First-principles data

crystal & symmetry & case & lab value & method & remark & result \\
\hline
AuPt₅ & P4/mmm & (001) in-plane biaxial strain of +2.4%, no out-of-plane cell relaxation & - & optB88-vdW & - & density of states within about 0.2 eV of the Fermi level 1.624 states/eV per atom; energy relative to the unstrained cell 24.80 meV/atom; mean in-plane stress, positive in tension 9.600 GPa \\
Mn₂TbB₂ & I4/mmm & - & - & MACE-MPA-0 (machine-learned potential) & not the ground state & volume 12 Å³ per atom \\
Ta₂GeSi₃ & P4/nmm & - & - & PET-OMAD-S (machine-learned potential) & - & volume 15 Å³ per atom \\
RhV & Cmcm & - & - & MACE-MPA-0 (machine-learned potential) & - & energy of formation -0.4 eV per atom \\
Sn₂Pb₂SSe₃ & Pmm2 & - & - & PET-OMat-S (machine-learned potential) & - & energy of formation -0.5 eV per atom \\
SnH & R-3m & - & - & r2SCAN+D3(BJ) & - & density 5.073 g/cm³; mean distance to the nearest neighbour 1.729 Å; lattice constant a 4.726 Å; lattice constant c 12.15 Å; mean distance from the Sn site to its first shell of neighbours 1.729 Å \\
CuInTe2 & I-42d & - & thermal conductivity = 4.8 W/(m K) (300 K, less the electrons' part), thermal conductivity = 4.9 W/(m K) (chalcopyrite, 300 K) & DFT-PBEsol & - & lowest optical phonon at the zone centre (negative if imaginary) 48.06 cm⁻¹; mean lattice thermal conductivity at 300 K 8.383 W/(m K); lattice thermal conductivity across the c axis at 300 K 8.497 W/(m K); lattice thermal conductivity along the c axis at 300 K 8.154 W/(m K); mean lattice thermal conductivity at 300 K with a single isotope of each element 8.508 W/(m K) \\
aluminum antimonide (AlSb) & F-43m & (110) plane strained biaxially by +0.75% & - & DFT-PBEsol & - & energy relative to the unstrained cell 1.070 meV/atom; mean in-plane stress, positive in tension 0.803 GPa \\